Calculated properties

CdZnS2 in P3m1, -1% biaxial strain in the (11-20) plane
functional: PBEsol
lattice constant a: 3.919 Å
lattice constant c: 6.467 Å
density: 4.624 g/cm³
mean distance to the nearest neighbour: 2.363 Å
shortest distance from Cd to its first shell of neighbours: 2.477 Å
longest distance from Cd to its first shell of neighbours: 2.502 Å

CdCl2-type NiCl₂, ε_biax = -2% in the (0001) plane
functional: r²SCAN+rVV10
lattice constant a: 3.376 Å
lattice constant c: 17.32 Å
density: 3.777 g/cm³
mean distance to the nearest neighbour: 2.369 Å
shortest distance from Ni to its first shell of neighbours: 2.369 Å
longest distance from Ni to its first shell of neighbours: 2.369 Å
measured: unstrained NiCl2 (R-3m): a = 3.465, c = 17.304 Å (single crystal, single-crystal X-ray diffraction); unstrained NiCl2 (hexagonal, R-3m): density 3.51 g/cm³